half-Heusler HfIrAs [No. 216] | MACE-MPA-0 (machine-learned potential) | G_VRH: 57.40 GPa | E_Hill: 155.9 GPa | C11: 256.1 GPa | C12: 146.5 GPa | C44: 59.20 GPa | Poisson's ratio (Voigt–Reuss–Hill average): 0.358
FrRbAg2Te2 [P-3m1], at 1.5 GPa | PET-MAD-S 1.6+D3(BJ) (machine-learned potential) (remark: without LO-TO splitting) | highest Γ-point phonon frequency: 144 cm^-1
Au2HgGeTe4 [No. 121] | DFT (r2SCAN) | cell volume per atom: 31.7 Å3/atom
Cu2AlBS4 [No. 82], ε_biax = +1.6% in the (001) plane, all other strains zero | DFT-PBEsol (remark: without LO-TO splitting) | highest Γ-point phonon frequency: 591 cm^-1
SrPd2SiAs [No. 107] | DFT (r2SCAN) | basal-plane resistivity due to electron-phonon scattering at 300 K: 41.58 micro-ohm cm | c-axis electron-phonon resistivity at 300 K: 15.71 micro-ohm cm | electron-phonon coupling constant λ: 0.501 | mean free path le of conduction electrons at 300 K: 5.689 nm
NiAs-type IrSn, (11-20) plane strained biaxially by +1% | DFT (r2SCAN) | out-of-plane strain ε⊥ for the (11-20) orientation: -1.333 %
B2 ruthenium aluminide, ε_[001] = -2.4%, uniaxial | DFT-PBEsol | electron-phonon resistivity at 300 K: 6.4 micro-ohm cm; vs experiment: unstrained RuAl (Pm-3m): resistivity 14.3 μΩ cm (polycrystal, 300 K, van der Pauw)
VTaNb intermetallic [No. 107] | PET-OMat-S (machine-learned potential) | lowest zone-center optical phonon frequency (negative if imaginary): 141.4 cm^-1
ZnCd2 intermetallic [No. 225] | optB88-vdW (remark: doubtful) | electronic DOS in a window of about ±0.2 eV centered on the Fermi energy: 0.361 states/eV per atom | average band velocity magnitude at EF: 12.46 10⁵ m/s
chalcopyrite cadmium germanium arsenide [No. 122], at 2 GPa | DFT (r2SCAN) | cell volume per atom: 24.5 Å3/atom
thortveitite-type indium germanate [No. 12], shear strain of +1.2% between the [100] and [010] directions | MACE-MPA-0 (machine-learned potential) (remark: without LO-TO splitting) | highest Γ-point phonon frequency: 914 cm^-1
KNbF6 [Fm-3m] | AM05 | cell volume per atom: 24.0 Å3/atom; vs experiment: KNbF6 (P-4c2): volume 16.85 Å³/atom (diffraction)
Sc2GeSe [No. 166], shear strain of +2.25% between the [0001] and [1-100] directions | DFT (r2SCAN) | lowest zone-center optical phonon frequency (negative if imaginary): 139.8 cm^-1
ordered In0.2Al0.8N [No. 119] | r2SCAN+D3(BJ) (remark: doubtful) | mh* (harmonic average over directions): 0.815 m₀
AlNiCu4 intermetallic [No. 123] | hybrid DFT (HSE06) | electronic DOS in a window of about ±0.2 eV centered on the Fermi energy: 0.270 states/eV per atom
InGa2P3 (indium gallium phosphide) [No. 156], (0001) plane strained biaxially by +0.8% | GFN1-xTB (tight binding) | cell volume per atom: 23.7 Å3/atom
hexagonal mercury oxide | DFT (LDA) (remark: doubtful: it includes the strain energy of another functional's geometry) | formation energy from the elements: -0.52 eV per atom; vs experiment: formation enthalpy -21.4 kcal/mol (hexagonal, 298 K)
Ni2GeSb [P-6m2] | DFT-PBEsol | average band velocity magnitude at EF: 6.299 10⁵ m/s | isotropically averaged Drude plasma energy: 6.441 eV | in-plane Drude plasma frequency: 6.819 eV | Drude ħω_p (c-axis component): 5.610 eV | (ρλ)_avg over directions: 8.647 10⁻¹⁶ Ω m² | basal-plane ρλ: 7.637 10⁻¹⁶ Ω m²
BaSr2Tl4O9 (barium strontium thallium oxide) [No. 155] | revM06 | theoretical minimum vertical band gap: 2.830 eV
Tl3VSe4 (thallium vanadium selenide) [No. 217], (111) plane strained biaxially by +1.5% | PET-OMAD-S (machine-learned potential) | energy relative to the unstrained structure: 0.068 meV atom⁻¹ | mean in-plane normal stress in the tension-positive convention: 0.144 GPa
TaNiSi (tantalum nickel silicide) [No. 216], at 5 GPa | WC | cell volume per atom: 14.5 Å3/atom
MnPt5 intermetallic [No. 65], ε_biax = +2% in the (010) plane, all other strains zero | HISS | electronic DOS in a window of about ±0.2 eV centered on the Fermi energy: 0.316 states/eV per atom | DOS spin polarization near EF: -24.61 % | maximum local spin moment: 4.456 μB | energy relative to the unstrained structure: 18.52 meV atom⁻¹ | mean in-plane normal stress in the tension-positive convention: 9.087 GPa
SrCaLa2Pd4As4 [No. 12] | DFT (r2SCAN) | ρ_calc: 6.953 g/cm³ | mean nearest-neighbour (NN) spacing: 2.731 Å | lattice parameter a: 18.25 Å | b-axis lattice constant: 4.322 Å | unit cell dimension c: 7.512 Å | interaxial angle β in the conventional cell: 114.2 °
CuNbVO6 (copper niobium vanadium oxide) [No. 1] | DFT-PBEsol (remark: without LO-TO splitting) | highest Γ-point phonon frequency: 922 cm^-1